Task: estimate the r2SCAN result for SnPbAg₂Cl₆ (space group R3).
Answer: mean high-frequency relative permittivity 4.021, directionally averaged long-wavelength refractive index 2.005 and double refraction (n_e − n_o) -0.055

Q: What does r2SCAN give for ordered SrS₀.₇₅Se₀.₂₅ (space group Pm-3m)?
A: The V/N is 28 A^3/atom.

Q: What does r2SCAN+D3(BJ) give for In₃Ru (space group P4₂/mnm) (-1.2% biaxial strain in the (110) plane)?
A: The calculated direct band gap is 0.648 eV.

Task: estimate the vdW-DF2 result for AgNaC₂ (space group P4/mmm).
Answer: heat of formation 0.0 eV per atom

Task: estimate the PBEsol result for Al₅ScN₆ (space group P3m1).
Answer: polycrystalline shear modulus in the Voigt-Reuss-Hill approximation 87.24 GPa, VRH Young's modulus 226.6 GPa, elastic tensor component C11 335.8 GPa, elastic tensor component C12 124.9 GPa and elastic tensor component C13 114.2 GPa

Q: What does rMS-RPBEl give for WMoInKO₈ (space group P3m1)?
A: The heat of formation is -1.9 eV per atom.

Q: What does MS2 give for TiRhAs (space group F-43m)?
A: The calculated direct band gap is 1.717 eV.

Q: What does MS-B86bl give for WTiGe₂Si₂ (space group C2)?
A: The average DOS within approximately ±0.2 eV of the Fermi level is 0.396 states/eV per atom.

Task: estimate the r2SCAN+D3(BJ)-ATM result for MgTiZnGa (space group Pmmm).
Answer: calculated band gap 0.0 eV

Q: What does r2SCAN+D3(BJ) give for InBrI₂ (space group P-1)?
A: The calculated direct band gap is 2.425 eV.

Task: estimate the PBEsol result for CdZn5S4Se2 (space group P3m1) (+4.5% shear strain between [0001] and [11-20]).
Answer: elastic strain energy 3.145 meV/atom and shear stress σ_s 1.056 GPa

Task: estimate the HSE06 result for Ag2ZnSiO4 (space group Pc) (-0.5% uniaxial strain along [001]).
Answer: V/N 13 A^3/atom
In experiments on unstrained Ag2ZnSiO4 (Pc), the volume is 12.98 Å³/atom (diffraction).

Task: estimate the r2SCAN result for ordered Ga₀.₅Al₀.₅P₀.₅Sb₀.₅ (space group R3m) (remark: without LO-TO splitting).
Answer: highest optical phonon frequency at Γ 378 cm⁻¹

Task: estimate the PET-OMat-S (machine-learned potential) result for In5ScN6 (space group P31m).
Answer: incompressibility 121 GPa

Task: estimate the HISS result for V₂TaSiC₄ (space group P3m1) (-1% biaxial strain in the (10-10) plane).
Answer: calculated band gap 0.0 eV

Q: What does SOGGA11 give for FeCaF₆ (space group R-3) (remark: doubtful: the average over energy may be far from the value at the Fermi level itself, and can even change the other way)?
A: The average DOS within approximately ±0.2 eV of the Fermi level is 1.000 states/eV per atom.

Q: What does TM give for NbZrP (space group I4/mmm)?
A: The heat of formation is -1.1 eV per atom.

Q: What does PBEsol give for Na₂Te₅ (space group C2/m) (remark: without LO-TO splitting)?
A: The highest optical phonon frequency at Γ is 145 cm⁻¹.

Task: estimate the r2SCAN result for ScSb2O4Cl (space group P4/mmm) (remark: without LO-TO splitting).
Answer: highest optical phonon frequency at Γ 595 cm⁻¹

Task: estimate the r2SCAN result for Ni₂GeO₄ (space group Fd-3m) (+2% biaxial strain in the (001) plane, other dimensions held).
Answer: maximum local spin moment 1.683 Bohr magnetons, elastic strain energy 11.15 meV/atom and ⟨σ_∥⟩ (tension positive) 8.572 GPa
Experimentally, unstrained Ni2GeO4 (spinel, Fd-3m) has an ordered moment of 2.2 μB (for Ni, neutron diffraction).

Task: estimate the MS-B86bl result for HfGeO₄ (space group Cmmm).
Answer: hole effective mass (harmonic mean over directions) 1.714 mₑ

Task: estimate the MACE-MPA-0 (machine-learned potential) result for VCs₂OF₅ (space group I4mm).
Answer: polycrystalline shear modulus in the Voigt-Reuss-Hill approximation 2.69 GPa, VRH Young's modulus 7.52 GPa, elastic tensor component C11 20.40 GPa, elastic tensor component C12 7.51 GPa, elastic tensor component C13 9.65 GPa and elastic tensor component C33 18.53 GPa

Q: What does r2SCAN give for Zr2VW (space group R-3m)?
A: The elastic tensor component C33 is 190.6 GPa, the elastic tensor component C44 is 41.96 GPa, the ω_max(Γ) of the simulation cell is 205.3 cm⁻¹, the maximum local spin moment is 2.493 Bohr magnetons, the polycrystalline Poisson's ratio ν (Hill average) is 0.365 and the speed of sound (longitudinal, polycrystalline) is 4.585 km/s.

Q: What does HSE06 give for SrBa₂TeS₂ (space group Cm)?
A: The heat of formation is -2.2 eV per atom.

Q: What does SevenNet-l3i5 (machine-learned potential) give for ZnPt₃V₂ (space group P4/mmm) (+0.75% uniaxial strain along [001])?
A: The lowest zone-centre optic mode frequency (negative when imaginary) is 59.75 cm⁻¹.

Task: estimate the HSE06 result for NaCaLuH6 (space group P-6) (at 10 GPa).
Answer: a-axis lattice constant 5.453 Å, lattice constant c 3.275 Å, density ρ 4.806 g/cc, mean NN distance 2.107 Å, d_min(Na–first shell) 2.093 Å and first-shell Na bond distance (max.) 2.093 Å

Q: What does optPBE-vdW give for CuNi₂Co (space group P4/mmm)?
A: The net magnetic moment μ is 0.7 μ_B/atom.

Task: estimate the DD-PBE0 result for Al₅P₂AsN₂ (space group I-4m2) (at 6 GPa).
Answer: calculated band gap 1.9 eV

Task: estimate the PBEsol result for ordered Sr₀.₂₅Ca₀.₇₅Cl₂ (space group Pm-3m).
Answer: calculated band gap 4.8 eV

Task: estimate the r2SCAN result for ordered Ba₀.₅Ca₀.₅Mg₃La₂ (space group I4/mmm).
Answer: heat of formation -0.1 eV per atom

Task: estimate the optB86b-vdW result for MgSc2Rh (space group P4mm) (at 6 GPa).
Answer: calculated band gap 0.0 eV

Task: estimate the r2SCAN result for B₄AsN₃ (space group P-43m).
Answer: formation energy referenced to the F-43m phases of BN and BAs 703.2 meV/atom